Formula; Symmetry; Functional; Result; expt.
YNiPd2H; P4/mmm; r²SCAN; magnetic moment 0.0 μB per atom; -
Li2MoO4; Cmcm; PBE; formation energy -2.1 eV per atom; Li2MoO4 (R-3): formation enthalpy = -1520 kJ/mol, or -2.251 eV/atom (298.15 K, National Bureau of Standards evaluation of thermochemical measurements)